* InAl4As3Bi2 (space group Imm2): r2SCAN meta-GGA mass density 5.249 g/cm3, mean nearest-neighbor separation 2.579 Å, lattice parameter a 4.264 Å, b 4.265 Å, lattice constant c 30.11 Å, average nearest-neighbor distance at the 4-coordinate Bi site 2.700 Å
* NbPt2 (space group Immm), +1% uniaxial strain along [010]: rMS-RPBEl V/N 15.6 Å³ per atom [observed: unstrained NbPt2 (Immm): volume = 15.60 Å³/atom (diffraction)]
* BaMg (space group Pm-3m): PET-OMAD-S (machine-learned potential) V/N 39.2 Å³ per atom
* ScAlN2 (space group R-3m), under 12 GPa: r2SCAN meta-GGA V/N 9.4 Å³ per atom
* Nb6AlSn (space group Pm-3): HSE06 hybrid DFT V/N 17.8 Å³ per atom
* TaWCN (space group P-6m2): SevenNet-0 (machine-learned potential) enthalpy of formation -0.34 eV/atom
* TeO3 (space group R-3c), uniaxial strain ∥ [0001]: +3%: HSE06 hybrid DFT theoretical lowest direct bandgap 2.676 eV
* zinc-blende InBi: HSE12s near-Fermi-level density of states (DOS, window half-width ≈ 0.2 eV) 0.023 states/eV per atom
* Cs2AsCl5 (space group I4mm): r2SCAN meta-GGA mass density 3.069 g/cm3, mean nearest-neighbor separation 2.706 Å, lattice parameter a 7.732 Å, lattice constant c 9.378 Å, average nearest-neighbor distance at the 10-coordinate Cs site 3.660 Å
* Li6NBr3 (space group P-3m1), lattice fixed to that of Li6NCl3: DD-RSH-CAM theoretical lowest direct bandgap 4.603 eV
* RaSnO3 (space group Pm-3m): r2SCAN meta-GGA (remark: without LO-TO splitting) ω_max(Γ) 556 cm^-1
* MgScInS4 (space group Imma): r2SCAN meta-GGA effective mass of electrons 0.24 m₀